LDA gives Rb$_{2}$SiH$_{5}$F (space group No. 107) a theoretical electronic band gap of 2.6 eV. HSE06 gives YScN$_{2}$ (space group No. 12) a theoretical electronic band gap of 1.0 eV. HSE06 predicts that Os$_{2}$Au$_{5}$Si (space group No. 55) (constrained to the Fe$_{2}$Au$_{5}$Si lattice) has a theoretical electronic band gap of 0.0 eV. HSE06 gives MgHg$_{2}$Zn$_{3}$S$_{6}$ (space group No. 25) (at a pressure of 2 GPa) a theoretical electronic band gap of 2.1 eV. HSE06 gives Sr$_{3}$PbSn$_{2}$O$_{9}$ (space group No. 164) (at a pressure of 16 GPa) a theoretical electronic band gap of 3.0 eV. HSE06 predicts that L12 ScIr$_{3}$ (space group No. 221) (at a pressure of 2 GPa) has a theoretical electronic band gap of 0.0 eV. HSE06 predicts that BaSr$_{5}$ZrO$_{8}$ (space group No. 71) has a theoretical electronic band gap of 4.8 eV. HSE06 predicts that Ti2Pd2AlSb (space group Ama2) (at 2.5 GPa) has a theoretical electronic band gap of 1.0 eV. PBEsol predicts that TiSn$_{2}$O$_{6}$ (space group No. 149) has a theoretical electronic band gap of 2.2 eV. HSE06 gives SrCo$_{2}$O$_{3}$ (space group No. 65) ([001]–[010] shear strain: +1.12%) (remark: doubtful) a theoretical electronic band gap of 1.9 eV. HSE06+D3(BJ) gives C$_{14}$H$_{4}$Te$_{12}$ (space group No. 2) a theoretical electronic band gap of 0.9 eV. HSE06+D3 predicts that RuO4 (space group I-42m) has a theoretical electronic band gap of 3.8 eV. optPBE-vdW predicts that FeCdGa$_{5}$ (space group No. 40) (constrained to the FeAl$_{5}$Cd lattice) has a theoretical electronic band gap of 0.0 eV. LDA predicts that Al$_{3}$PtAu$_{2}$ (space group No. 123) has a theoretical electronic band gap of 0.0 eV. evGW0@r2SCAN predicts that Ga2AlN3 (space group P3m1) (-2% biaxial strain in the (0001) plane) has a theoretical electronic band gap of 4.3 eV. Experiment gives Ga2AlN3 (alloy, P63mc) a band gap of 4.09 eV (film, photoluminescence peak). HSE06 gives InAlSb$_{2}$ (space group No. 160) ((0001) biaxial strain, ε = -2%) a theoretical electronic band gap of 1.0 eV.